Calculated properties

Formula; Symmetry; Functional; Remark; Magnetization M [μ_B/atom]; experiment
tolovkite (IrSbS); P213; HSE06; -; 0.0; -
orthorhombic ZnIrHf; No. 62; r²SCAN; -; 0.0; -
rhombohedral ScLa₁₅Ba₈O₃₂; No. 166; HSE06; -; 0.0; -
monoclinic PdBe₇Ag₁₆Ge₈S₃₂; No. 5; r²SCAN; -; 0.0; -
monoclinic Gd₆Cs₂N₂Te₇; No. 12; r2SCAN+rVV10; the magnetic order is undecided; 0.0; -
monoclinic SnHgCu₂Te₂Se₂; No. 5; r2SCAN+rVV10; -; 0.0; -
rhombohedral VNbC₂; No. 166; r²SCAN; the magnetic order is undecided; 0.0; -
tetragonal Al₂BeSiN₄; No. 121; HSE06; -; 0.0; -
Ba3IrO5; P4/mmm; r²SCAN; the magnetic order is undecided; 0.1; -
Cu3NbTe2Se2; Cmm2; r²SCAN; -; 0.0; -
monoclinic Fe₄MnSiB₂; No. 12; r²SCAN; -; 1.4; Fe4MnSiB2 (alloy, tetragonal Cr5B3 type, I4/mcm): saturation moment per atom = 1.065 μB (5 K, SQUID magnetometry)
HfMoC2; R-3m; r²SCAN; -; 0.0; -